Q: What does r²SCAN give for Rh2NiCuAl4 in Amm2?
A: The Debye characteristic temperature from elastic data is 485.1 K.

Task: estimate the PBEsol result for SrPtCu4 in P-6m2.
Answer: electronic DOS in a window of about ±0.2 eV centered on the Fermi energy 0.297 states/eV per atom

Q: What does r2SCAN+D3(BJ) give for Mg6SnAl in P4/mmm?
A: The electronic DOS in a window of about ±0.2 eV centered on the Fermi energy is 0.394 states/eV per atom.

Q: What does AM05 give for PbHg4S5 in I-4m2?
A: The CBM effective mass is 0.13 m₀.

Task: estimate the PET-OMAD-S (machine-learned potential) result for La4Ga3 in R-3.
Answer: C44 13.30 GPa, ν_H 0.350, polycrystalline P-wave velocity 3.315 km s⁻¹, S-wave velocity of the polycrystalline material 1.591 km s⁻¹ and Debye characteristic temperature from elastic data 179.8 K

Task: estimate the PBEsol result for Ba2SrCaP2O in Cmme.
Answer: ΔH_f -1.66 eV atom⁻¹

Q: What does optB88-vdW give for PdSn3 in Pmmn (biaxial ε_∥ = -1%, (001) plane) (remark: doubtful: the k-mesh, or the interpolation on it, may be too coarse)?
A: The electronic DOS in a window of about ±0.2 eV centered on the Fermi energy is 0.463 states/eV per atom.

Q: What does HSE06 give for WTiSn2Se8 in C2/m (remark: doubtful: it includes the strain energy of another functional's geometry)?
A: The ΔH_f is -0.51 eV atom⁻¹.

Q: What does r2SCAN+rVV10 give for ZrNbSe2Te2 in P3m1?
A: The electronic DOS in a window of about ±0.2 eV centered on the Fermi energy is 0.552 states/eV per atom.

Q: What does r²SCAN give for BaLaTi2N5 in P4/mmm (uniaxially strained by +1% along [001])?
A: The electronic DOS in a window of about ±0.2 eV centered on the Fermi energy is 0.576 states/eV per atom, the elastic strain energy is 0.805 meV per atom and the uniaxial tensile stress (negative in compression) is 1.920 GPa.

Task: estimate the PBEsol result for anatase-type ZrO2 in I41/amd (remark: without LO-TO splitting).
Answer: highest phonon wavenumber at q = 0 (without LO–TO splitting) 616 cm⁻¹
As measured, ZrO2 (monoclinic, P21/c) has a highest zone-centre phonon of 757 cm⁻¹ (highest Raman-active mode, Raman spectroscopy).

Q: What does r²SCAN give for Ni7GaAs2 in I4/mmm?
A: The length of lattice vector a is 3.633 Å, the cell parameter along the c axis is 18.67 Å, the ρ_calc is 8.494 g/cm³, the mean distance to the closest neighbouring atom is 2.366 Å, the distance from gallium to the closest atom in its first coordination shell is 2.499 Å and the d_max from Ga to its first coordination shell is 2.569 Å.

Q: What does HSE06+D3 give for HgGaCl4 in P-1 (at 1 gigapascals)?
A: The volume per atom is 26.6 A^3/atom.

Task: estimate the HSE06 result for Y4GaInN6 in C2/m.
Answer: average of the 6 shortest interatomic distances from the In site 2.396 Å

Task: estimate the PBEsol result for BaGe3O4 in P-62c.
Answer: CBM effective mass 0.50 m₀

Task: estimate the PET-MAD-S 1.6+D3(BJ) (machine-learned potential) result for LiGaS2 in I-42d.
Answer: volume per atom 19.6 A^3/atom
As measured, LiGaS2 (Pna21) has a volume of 19.90 Å³/atom (diffraction).

Q: What does r²SCAN give for Pb2Sn2HgS5 in Cm (Cm configuration, 50% heteroatomic pairs)?
A: The ΔE relative to the Cm ordered structure (14% unlike pairs) is -2.858 meV per atom.

Q: What does SevenNet-l3i5 (machine-learned potential) give for CoNi2In in I-4m2 (remark: doubtful: it relaxed to a cell whose proportions differ from the given one's by over 8%)?
A: The C44 is 83.16 GPa, the ν_H is 0.359, the polycrystalline P-wave velocity is 4.780 km s⁻¹, the S-wave velocity of the polycrystalline material is 2.239 km s⁻¹ and the Debye characteristic temperature from elastic data is 319.1 K.

Task: estimate the rev-vdW-DF2 result for Ga2SSe2 in P-3m1.
Answer: electronic DOS in a window of about ±0.2 eV centered on the Fermi energy 0.372 states/eV per atom, G_Hill 11.35 GPa, E_VRH 30.53 GPa, C11 88.51 GPa, C12 46.27 GPa and C13 14.72 GPa

Task: estimate the r²SCAN result for Ta3Nb4Co6 in R-3m (biaxial ε_∥ = +1.5%, (0001) plane).
Answer: strain along the (0001) plane normal -1.174 %

Task: estimate the LDA result for La2Pt3Cd3 in Amm2.
Answer: calculated electronic band gap 0.00 eV

Q: What does r²SCAN give for GaSe2 in P1 (uniaxial strain ∥ [100]: +2.4%, transverse dimensions constant)?
A: The CBM effective mass is 0.25 m₀.

Q: What does r²SCAN give for hexagonal SrNiO3?
A: The volume per atom is 11.9 A^3/atom.

Q: What does r²SCAN give for Ba2ScAuSe6 in Fm-3m?
A: The ρ_calc is 5.906 g/cm³, the mean distance to the closest neighbouring atom is 2.789 Å, the length of lattice vector a is 10.37 Å and the average of the 2 shortest interatomic distances from the Se site is 2.591 Å.